Simulation summary

- Pt₂Co₃Nb₃ (Pmm2): HSE06 hybrid DFT computed band gap 0.00 eV
- ordered BaSi₁.₅Ge₀.₅ (Imm2): DFT-LDA computed band gap 0.00 eV
- ZnHgBeS₃ (Imm2): rSCAN computed band gap 1.71 eV
- Al₄CuRu (C2/m): r2SCAN meta-GGA computed band gap 0.00 eV
- Ru₄OsCrTa₆ (Immm), at the lattice parameters of V₆CrOsRu₄: HSE06 hybrid DFT computed band gap 0.00 eV
- epsilon1-Cu3Ge (Pmmn), +1% uniaxial strain along [100]: r2SCAN meta-GGA computed band gap 0.00 eV
- C24H56BiI9N4 (P-1): HSE06 hybrid DFT computed band gap 2.89 eV [lab value: optical gap = 1.58 eV (absorption onset)]
- TaLiSe₃ (R3c): r2SCAN meta-GGA computed band gap 0.99 eV
- NiLiNaRbO₂ (I4̄m2): HSE06 hybrid DFT (remark: doubtful: the run may have ended in a false, metastable or unconverged electronic or spin state) computed band gap 0.00 eV
- Nb₆TaZr (Amm2): OFR2 computed band gap 0.00 eV
- PtTi₈ (I4/mmm), at the lattice parameters of Hf₈Pt: SCAN+rVV10 computed band gap 0.00 eV
- AlZr₃Se (Cmcm): HSE06 hybrid DFT computed band gap 0.00 eV
- Sn2CrTe2F2 (P-4m2), +1.5% biaxial strain in the (001) plane: HSE06 hybrid DFT (remark: not the ground state) computed band gap 0.00 eV
- C₂I₄O₂Pt₂ (C2/c), under biaxial strain of -2.25% in the (001) plane, other dimensions fixed: r2SCAN+D3(BJ) computed band gap 1.81 eV
- Zn₃Pt₅ (Pbam), at the lattice parameters of Pt₅Al₃: DFT-LDA computed band gap 0.00 eV
- InCuCo (I4mm): WC computed band gap 0.00 eV
- NbRbCl₆ (C2/m), at the lattice parameters of RbVCl₆: HSE06 hybrid DFT computed band gap 3.39 eV
- Al₄Pt₂Mo (R3̄m): HSE06 hybrid DFT computed band gap 0.00 eV
- defect chalcopyrite HgGa2Se4 (I-4), +1% uniaxial strain along [001]: r2SCAN meta-GGA computed band gap 1.38 eV [lab value: unstrained HgGa2Se4 (I-4): band gap = 1.95 eV]
- Ge₃Si₂C₃ (Fmm2): DFT-LDA (remark: doubtful: the gap is so narrow that the bands may be crossed or inverted) computed band gap 0.14 eV
- H8As2ClF (F-43m): DSH computed band gap 7.58 eV
- IrFeMn₄Ta₂ (Pm): N12 (remark: not the ground state) computed band gap 0.00 eV
- NbAlCa₂O₆ (Fm3̄m), at the lattice parameters of Sr₂AlNbO₆: r2SCAN meta-GGA computed band gap 3.39 eV
- W₃C₂ (Cmcm): DFT (PBEsol) computed band gap 0.00 eV